DFT results

## Ge3Si in P-6m2, uniaxial [0001] strain of +1%
r2SCAN results
lattice constant a: 3.946 Å
lattice constant c: 13.18 Å
density: 4.598 g/cm³
mean distance to the nearest neighbour: 2.418 Å
shortest distance from Si to its first shell of neighbours: 2.382 Å
longest distance from Si to its first shell of neighbours: 2.419 Å

## HfO2 in P42/nmc, biaxially strained by -2.4% in the (001) plane
PBEsol results
lattice constant a: 3.467 Å
lattice constant c: 5.192 Å
density: 11.20 g/cm³
mean distance to the nearest neighbour: 2.033 Å
shortest distance from O to its first shell of neighbours: 2.033 Å
longest distance from O to its first shell of neighbours: 2.033 Å
expt.: unstrained HfO2 (tetragonal, P42/nmc): density 10.01 g/cm³ (theoretical density)

## BiScO2Te in I4mm, biaxially strained by -2% in the (110) plane
PBEsol results
lattice constant a: 3.799 Å
lattice constant c: 12.01 Å
density: 7.928 g/cm³
mean distance to the nearest neighbour: 2.371 Å
shortest distance from Bi to its first shell of neighbours: 2.305 Å
longest distance from Bi to its first shell of neighbours: 2.305 Å

## Ti2SiGe in Pmmm
PBE results
lattice constant a: 3.666 Å
lattice constant b: 3.792 Å
lattice constant c: 4.444 Å
density: 5.281 g/cm³
mean distance to the nearest neighbour: 2.637 Å
shortest distance from Ti to its first shell of neighbours: 2.637 Å

## CdCl2-type NiCl2 in R-3m, pressurized to 3 GPa
rev-vdW-DF2 results
lattice constant a: 3.400 Å
lattice constant c: 16.15 Å
density: 3.993 g/cm³
mean distance to the nearest neighbour: 2.360 Å
shortest distance from Ni to another atom: 2.360 Å
expt.: NiCl2 (R-3m) at ambient pressure: a = 3.478, c = 17.41 Å, density 3.55 g/cm³

## HfZrO4 in Pc, +1% biaxial strain in the (001) plane
PBEsol results
lattice constant a: 5.098 Å
lattice constant b: 5.077 Å
lattice constant c: 5.194 Å
density: 8.244 g/cm³
mean distance to the nearest neighbour: 2.070 Å
shortest distance from O to its first shell of neighbours: 2.041 Å

## AlSc3N4 in Cmmm
PBE results
lattice constant a: 6.233 Å
lattice constant b: 8.892 Å
lattice constant c: 3.127 Å
density: 4.176 g/cm³
mean distance to the nearest neighbour: 2.187 Å

## LiNa4F5 in I4/mmm, biaxially strained by +2% in the (001) plane
PBE results
lattice constant a: 3.338 Å
lattice constant c: 22.59 Å
density: 2.558 g/cm³
mean distance to the nearest neighbour: 2.207 Å
shortest distance from Li to its first shell of neighbours: 2.081 Å
longest distance from Li to its first shell of neighbours: 2.360 Å

## SnCs2I6 double perovskite
PBE results
lattice constant a: 12.05 Å
density: 4.353 g/cm³
mean distance to the nearest neighbour: 3.211 Å
expt.: a = 11.653 Å (powder, diffraction)

## Nb2O5 in Pmm2
PBEsol results
lattice constant a: 3.808 Å
lattice constant b: 7.314 Å
lattice constant c: 6.184 Å
density: 5.125 g/cm³
mean distance to the nearest neighbour: 1.917 Å
expt.: Nb2O5 (phase not stated): density 4.47 g/cm³ (given as specific gravity)

## purple plague (Al2Au) in Fm-3m
PBEsol results
lattice constant a: 6.003 Å
density: 7.704 g/cm³
mean distance to the nearest neighbour: 2.599 Å
expt.: a = 5.99 Å (C1 (fluorite or antifluorite type)), density 7.71 g/cm³ (fcc, X-ray density from lattice constant)

## MoP2 in C2/m, uniaxial [010] strain of -1%
PBEsol results
lattice constant a: 8.451 Å
lattice constant b: 3.096 Å
lattice constant c: 7.467 Å
density: 6.148 g/cm³
mean distance to the nearest neighbour: 2.378 Å
shortest distance from P to its first shell of neighbours: 2.195 Å
expt.: MoP2 (C2/m): c = 7.472 Å (X-ray diffraction, on the paper's own axes)

## W2Ta3C5 in Immm, biaxially strained by +0.5% in the (001) plane
PBE results
lattice constant a: 3.143 Å
lattice constant b: 4.456 Å
lattice constant c: 15.68 Å
density: 14.68 g/cm³
mean distance to the nearest neighbour: 2.211 Å
shortest distance from W to its first shell of neighbours: 2.202 Å

## TaSb2VO10 in Amm2, biaxially strained by +2.25% in the (010) plane
PBEsol results
lattice constant a: 7.092 Å
lattice constant b: 6.858 Å
lattice constant c: 9.524 Å
density: 4.556 g/cm³
mean distance to the nearest neighbour: 1.853 Å
shortest distance from Sb to its first shell of neighbours: 1.900 Å

## AlMg in R-3m
PBE results
lattice constant a: 3.050 Å
lattice constant c: 14.52 Å
density: 2.184 g/cm³
mean distance to the nearest neighbour: 2.993 Å

## SnFe4Ti2C in P4/mmm, pressurized to 2.5 GPa
LDA results
lattice constant a: 3.923 Å
lattice constant c: 5.717 Å
density: 8.489 g/cm³
mean distance to the nearest neighbour: 2.386 Å
shortest distance from Ti to its first shell of neighbours: 2.343 Å
longest distance from Ti to its first shell of neighbours: 2.858 Å

## WTi in Pm-3m
PBEsol results
lattice constant a: 3.140 Å
density: 12.43 g/cm³
mean distance to the nearest neighbour: 2.719 Å
shortest distance from W to its first shell of neighbours: 2.719 Å
longest distance from W to its first shell of neighbours: 2.719 Å

## V3CuO7 in R-3
PBE+U results
lattice constant a: 7.783 Å
lattice constant c: 14.74 Å

## Ga4InAs2Sb3 in R3m
PBEsol results
lattice constant a: 4.260 Å
lattice constant c: 52.16 Å
density: 5.524 g/cm³
mean distance to the nearest neighbour: 2.549 Å
shortest distance from In to its first shell of neighbours: 2.623 Å
longest distance from In to its first shell of neighbours: 2.820 Å

## ZnBe3O4 in I-42m
PBE results
lattice constant a: 4.057 Å
lattice constant c: 7.917 Å
density: 3.987 g/cm³
mean distance to the nearest neighbour: 1.708 Å

## elpasolite LaNaCs2Cl6 in Fm-3m
PBEsol results
lattice constant a: 10.90 Å
density: 3.280 g/cm³
mean distance to the nearest neighbour: 2.945 Å
expt.: a = 10.992 Å (X-ray powder diffraction); LaNaCs2Cl6 (elpasolite, Fm-3m): density 3.26 g/cm³ (single crystal, Ce-doped)

## Si2N2O in Cmc21, biaxially strained by +2% in the (100) plane
PBEsol results
lattice constant a: 8.848 Å
lattice constant b: 5.631 Å
lattice constant c: 4.965 Å
density: 2.690 g/cm³
mean distance to the nearest neighbour: 1.676 Å
shortest distance from Si to its first shell of neighbours: 1.631 Å
expt.: Si2N2O (Cmc21): a = 8.843, b = 5.473, c = 4.835 Å (diffraction, on the paper's own axes); unstrained Si2N2O (orthorhombic, Cmc21): density 2.81 g/cm³ (theoretical density)

## Ba3PBi in P-6m2
PBE results
lattice constant a: 5.374 Å
lattice constant c: 9.957 Å
density: 4.346 g/cm³
mean distance to the nearest neighbour: 3.218 Å

## VTaIn2O8 in Amm2, uniaxial [010] strain of +1.2%
PBEsol results
lattice constant a: 6.633 Å
lattice constant b: 5.972 Å
lattice constant c: 8.599 Å
density: 5.748 g/cm³
mean distance to the nearest neighbour: 1.833 Å
shortest distance from Ta to its first shell of neighbours: 1.809 Å